Computed values

a-In–Ga–Zn–O with cation ratio In:Ga:Zn = 5:1:6, Zn atom (bonded to 4 O; 2.97 Å from the defect) at an O vacancy holding one H (charge +1; as H on metal; the missing O was bonded to 1 In, 1 Ga and 2 Zn; nearest metals Ga at 1.8 Å, Zn at 2.0 Å, In at 2.1 Å, Zn at 2.7 Å and Zn at 3.0 Å) by r²SCAN (remark: not checked against measurements; a learned potential made the glass; without the cell's charged background, about 0.2 eV higher per unit of positive charge; with the core hole its sign may differ) -> Zn 1s XPS binding energy shift (initial-state approximation) referenced to the mean of all Zn sites in the defect-free film 0.09 eV, Zn 1s binding energy shift without final-state effects, relative to the same atom in the absence of the defect 0.23 eV
Cu substituting for Si at the Σ13 (510)[001] symmetric tilt grain boundary in diamond-cubic Si, substituting for Si 0.2 Å from the boundary plane, charge 0, one solute atom per 1.51 nm² by r²SCAN (remark: not checked against measurements) -> segregation energy relative to a substitutional site in bulk Si (negative = favorable segregation) -0.51 eV
a-In–Ga–Zn–O with cation ratio In:Ga:Zn = 1:3:2, Ga atom (neighbours O at 1.85, 1.95, 2.05 and 2.07 Å; H at 1.55 Å; nearest metal Ga at 3.06 Å; 1.55 Å from the defect) at interstitial H (charge -1; as H on metal; nearest metals Ga at 1.5 Å, Zn at 2.6 Å, Ga at 3.0 Å, Ga at 3.0 Å and Ga at 3.1 Å) by r²SCAN (remark: not checked against measurements; a learned potential made the glass; usually not the lowest form at this charge; without the cell's charged background, about 0.2 eV higher per unit of positive charge; with the core hole its sign may differ) -> Ga 1s XPS binding energy shift (initial-state approximation) referenced to the mean of all Ga sites in the defect-free film -0.18 eV, Ga 1s binding energy shift without final-state effects, relative to the same atom in the absence of the defect -0.76 eV
orthorhombic Ru<sub>2</sub>P in Pnma, lattice parameters b < a < c by r²SCAN -> a-axis length 5.852 Å, lattice parameter b 3.861 Å, c 6.978 Å [experimental value: a = 5.902, b = 3.859, c = 6.896 Å (diffraction, on the paper's own axes)]